compound; space group; system; functional; remark; electronic permittivity; experimental value
Be2SiO4; R-3; on the r2SCAN+rVV10 structure; r2SCAN; -; 2.74; -
columbite magnesium niobate; -; -; revPBE+D3; -; 4.86; -
manganocolumbite (manganese niobate); -; -; LDA; -; 10.3; -
BaY2ZnO5; Pnma; -; r2SCAN; -; 4.18; -
tetragonal Ba₉SrTi₁₀O₃₀; P4, no. 75; -; RPBE; -; 5.38; -
2H-SnS2; P-3m1; on the r2SCAN+rVV10 structure; PBEsol; on the structure from r²SCAN+rVV10; 7.68; electronic permittivity 7.6 (in the basal plane)
monoclinic boron carbide; Cm, no. 8; -; revPBE+D3; -; 7.07; -
thenardite (anhydrous sodium sulfate); Fddd, no. 70; -; PBE0; -; 2.12; -
cubic boron nitride; -; based on the r²SCAN-rVV10 crystal structure; r2SCAN; -; 4.45; electronic permittivity 4.5 (zincblende)
NaCl-type lithium bromide; -; -; revPBE; -; 3.27; electronic permittivity 3.2 (from n squared)
cubic scandium(III) oxide; Ia3̄, no. 206; -; revPBE+D3; -; 4.58; electronic permittivity 4 (from n squared)
monoclinic praseodymium calcium oxyborate; Cm, no. 8; -; revPBE+D3; -; 3.21; -
tetragonal bismuth oxyselenide; I4/mmm, no. 139; -; PBEsol; -; 12.9; electronic permittivity 13.3 (single crystal, in the basal plane, infrared reflectivity fit)
zircon-type yttrium orthovanadate; -; -; HSE06+D3; -; 3.77; -
rock-salt lithium hydride; -; -; r2SCAN0; -; 3.67; electronic permittivity 3.6 (table mostly at 300 K)
BaGa2Si2O8; C2/c; -; r2SCAN+D3; -; 2.71; -
InI; Cmcm; -; RPBE; it relaxed far from the starting structure; 4.20; electronic permittivity 7.7
B2 cesium bromide; -; -; BLYP; -; 2.75; electronic permittivity 2.83 (low temperature)
B1 barium selenide; -; -; revPBE; -; 5.06; electronic permittivity 4.97 (rock-salt)
chalcopyrite-type ZGP; -; -; r2SCAN0; -; 9.01; electronic permittivity 10.07 (chalcopyrite)
tetragonal barium tungstate; -; structure from r2SCAN relaxation; r2SCAN with independent particles and HSE06's gap; -; 3.52; -
monoclinic BaNd₂Ti₃O₁₀; P2₁/m, no. 11; -; PBE0; it relaxed far from the starting structure; 4.46; -
stibnite Sb2S3; Pnma; on the r2SCAN+rVV10 structure; r2SCAN; -; 11.2; electronic permittivity 9.5 (along c, 320 K, infrared reflectance)
monoclinic CaTe₂O₅; P2₁/c, no. 14; -; r2SCAN; -; 3.55; -